{"formula": "1T-PtSe2", "sg": "P-3m1", "xc": "PBE+D3(BJ)", "volume [Å³ per atom]": 19.8, "experiment": "volume = 20.18 Å³/atom (diffraction)"}
{"formula": "C2 Si1 Ti1", "sg": "P63mc", "case": "+1.6% isotropic strain within the (11-20) plane", "xc": "DFT (PBE)", "volume [Å³ per atom]": 12.1}
{"formula": "Nb1 O6 Sr2 Ti1", "sg": "P4/mmm", "case": "pressurized to 4 GPa", "xc": "SevenNet-0 (machine-learned potential)", "volume [Å³ per atom]": 12.7}
{"formula": "ordered AgGa1.75Al0.25", "sg": "Amm2", "xc": "PET-OMat-S (machine-learned potential)", "volume [Å³ per atom]": 20.1}